[r²SCAN+rVV10] BaP2 [No. 14]: V/N = 26.6 Å³ per atom
[r²SCAN+rVV10] VCl3 [No. 148]: V/N = 22.3 Å³ per atom; vs measured: volume = 22.62 Å³/atom (diffraction)
[r2SCAN meta-GGA] IrBeGe [No. 62]: V/N = 12.9 Å³ per atom
[r²SCAN+rVV10] TlFeBr4 [Pnna]: V/N = 32.4 Å³ per atom; vs measured: volume = 33.91 Å³/atom (diffraction)
[r²SCAN+rVV10] K3Ag3As2 [No. 166]: V/N = 26.9 Å³ per atom; vs measured: volume = 27.64 Å³/atom (diffraction)
[r2SCAN meta-GGA] AgNbF6 [No. 148]: V/N = 16.1 Å³ per atom
[r²SCAN+rVV10] Cs2AgBiBr6 [No. 225]: V/N = 35.5 Å³ per atom
[DFT-LDA] RbNa2ScF6 [No. 161]: V/N = 13.8 Å³ per atom
[r2SCAN meta-GGA] EuCrO2 [P4/mmm]: V/N = 13.0 Å³ per atom
[r2SCAN meta-GGA] perovskite-type ScRh3B: V/N = 13.7 Å³ per atom; vs measured: volume = 13.56 Å³/atom (diffraction)
[r²SCAN+rVV10] CaAl2Si2-type BaMg2As2: V/N = 26.7 Å³ per atom
[r2SCAN meta-GGA] CoBe2 [Cmcm]: V/N = 8.3 Å³ per atom
[r²SCANh] NaTl2MoF6 [No. 225]: V/N = 15.9 Å³ per atom; vs measured: volume = 16.17 Å³/atom (diffraction)
[GGA-PBE] KCrSe2 [No. 166]: V/N = 23.9 Å³ per atom
[HSE06 hybrid DFT] RbAu2NbTe4 [No. 3]: V/N = 37.6 Å³ per atom
[r²SCAN+U] Na2LiFeF6 [No. 14]: V/N = 11.1 Å³ per atom